Calculated properties

- hexagonal ZnS, (101̄0) facet, 13.3 Å film: HSE06@PBE E_vac − E_VBM 6.84 eV; vs expt.: ZnS (phase not stated): ionisation energy = 7.5 eV (photothreshold)
- In₂AlAsSb₂ (#156), (112̄0) facet, 4.5 Å film: PBEsol E_vac − E_VBM 4.97 eV
- CdP₂ (#33), (010) facet, 8.2 Å film: PBE+D3(BJ) E_vac − E_VBM 4.93 eV
- YSc₂N₃, (110) thin film, about 9 Å thick ({100} on the underlying cubic axes), with Al for the outermost Y: PBE E_vac − E_VBM 4.06 eV
- ferroelectric orthorhombic ZrO₂, (100) facet, 5.3 Å film: rSCAN (remark: doubtful: a label or description may not fit the structure that was computed) E_vac − E_VBM 7.72 eV
- BaCdPF (P4/nmm), (100) surface, 8.7 Å film: r²SCAN+D3(BJ) E_vac − E_VBM 3.70 eV
- Cs₂FI (#166), (112̄0) facet, 7.2 Å film: PBE E_vac − E_VBM 4.92 eV
- GaAl₂PAs₂ (#156), (112̄0) facet, 7.9 Å film: SCAN E_vac − E_VBM 5.62 eV
- SnGeBi4Te8 (C2/m), sheet, 1 layer: PBE0@PBE E_vac − E_VBM 5.46 eV
- 2H-WS2 (P63/mmc), sheet, 2 layers: rev-vdW-DF2 E_vac − E_VBM 5.56 eV; vs expt.: WS2 (R3m): ionisation energy = 5.74 eV (film, 1 layer)
- ordered Hf₀.₅Zr₀.₅O₂ (#7), (010) facet, 10.5 Å film: PBEsol (remark: doubtful: the cells may differ in a second way, such as a distortion that only some of them made, so their differences needn't come from the stated change) E_vac − E_VBM 7.24 eV
- CuPt-ordered In2PAs (R3m), (11-20) surface, 6.3 Å film: PBE E_vac − E_VBM 5.09 eV